First-principles data

AlGaYN3 (#8)
functional: PBEsol
hole effective mass (harmonic mean over directions): 1.205 m₀

Sn2InCuP4 (#82), uniaxially strained by +1.2% along [001]
functional: PBE
total energy per atom referenced to zero strain: 0.677 meV/atom
σ (uniaxial, tension positive): 0.742 GPa

Ga5In3N8 (#6), +1% (001) biaxial strain
functional: LDA
theoretical Eg (direct): 0.814 eV

half-Heusler PdMnSb, ↑↓↑↓ spin stacking of (111) planes
functional: PBE
N(E) within ~0.4 eV of EF: 0.532 states/eV per atom
maximum local spin moment: 3.978 μB
E − EFM (FM-initialized reference): 162.0 meV per Mn atom
experiment: PdMnSb (half-Heusler, F-43m): ordered moment 3.95 μB (for Mn, spin moment only, XMCD sum rules)

TiO2 (#137)
functional: SevenNet-0+D3(BJ) (machine-learned potential)
heat of formation: -3.0 eV per atom
experiment: TiO2 (P42/mnm): formation enthalpy -943.9 kJ/mol (298 K, CODATA review of thermochemical data)

Ir2CoRuSi8 (#10), under 2.5 GPa
functional: PET-OMAD-S (machine-learned potential)
mean atomic volume: 14 A^3/atom

GaIn4PAs4 (#107), +0.75% (001) biaxial strain
functional: PBE
lattice parameter a: 4.021 Å
lattice constant c: 28.19 Å
volumetric mass density: 6.262 g/cc
mean nearest-neighbour (NN) spacing: 2.739 Å
shortest center-to-vertex distance in the As coordination polyhedron: 2.690 Å
largest As–ligand distance in the first coordination shell: 3.003 Å

wurtzite MgSe (P63mc)
functional: GW (G0W0@PBE)
theoretical Eg (direct): 4.141 eV
experiment: MgSe (zinc blende, F-43m): band gap 4.05 eV (300 K)

Zr2HfSe6 (I4/mmm), at 6 GPa
functional: PET-OMAD-S (machine-learned potential)
mean atomic volume: 21 A^3/atom

α-Ta2C (#164)
functional: LDA
remark: without LO-TO splitting
highest phonon wavenumber at q = 0 (without LO–TO splitting): 685 cm⁻¹

NbAlBa2O6 (#123)
functional: PBE
volumetric mass density: 6.149 g/cc
mean nearest-neighbour (NN) spacing: 2.152 Å
lattice parameter a: 4.043 Å
lattice constant c: 8.103 Å
Nb-site bond length averaged over the 6 nearest neighbours: 2.008 Å

TaPb2ScO6 (#25)
functional: MACE-MPA-0 (machine-learned potential)
mean atomic volume: 14 A^3/atom

TaHf2S3Se3 (#156), -3.6% (0001) biaxial strain
functional: PBE+D3(BJ)
strain perpendicular to the (0001) plane: 1.399 %

SnTiSr2O6 (#87), -4.5% biaxial strain parallel to (100), zero out-of-plane strain
functional: MACE-MPA-0 (machine-learned potential)
total energy per atom referenced to zero strain: 70.61 meV/atom
average in-plane stress (tensile positive): -21.99 GPa

AlIn2P2Sb (#44), +1.5% biaxial strain parallel to (100), zero out-of-plane strain
functional: PBEsol
remark: without LO-TO splitting
highest phonon wavenumber at q = 0 (without LO–TO splitting): 358 cm⁻¹

CsCaI2Br (Pmmm), -1% biaxial strain in the (001) plane
functional: HSE06@PBE
theoretical Eg (direct): 4.843 eV

Cd2SSe (P3m1)
functional: LAK
theoretical E_gap: 1.6 eV

Pb3GeSn2 (#156)
functional: PET-OMat-S (machine-learned potential)
K0: 30 GPa

Zn2Ti (#227), starting from the Fd-3m phase
functional: PET-OMat-S (machine-learned potential)
K0: 101 GPa

BaPbSn2O6 (P4/mmm)
functional: PBE
CBM effective mass: 0.20 m₀

GeSi3 (Pmn21)
functional: PBE
remark: without LO-TO splitting
highest phonon wavenumber at q = 0 (without LO–TO splitting): 481 cm⁻¹
experiment: Si0.75Ge0.25 (diamond-type random alloy, Fd-3m): highest zone-centre phonon 502 cm⁻¹ (film, 300 K, Raman scattering)

L12 AgPt3 (#221), +1.5% (110) biaxial strain
functional: r2SCAN
remark: doubtful
mean Fermi speed: 4.029 10⁵ m/s

AlB2As2P (#156)
functional: MACE-MPA-0 (machine-learned potential)
K0: 95 GPa

SiGe (#160)
functional: PET-OMat-S (machine-learned potential)
mean atomic volume: 22 A^3/atom